First-principles data

crystal; symmetry; method; incompressibility [GPa]; lab value
mullite-type BiMn2O5; -; PBE; 134; bulk modulus 138 GPa (synchrotron powder XRD in diamond anvil cell)
RbCaF3; Pm-3m; RPBE; 40; bulk modulus 50.33 GPa (cubic perovskite, 298 K, adiabatic, from single-crystal elastic constants, ultrasonic pulse)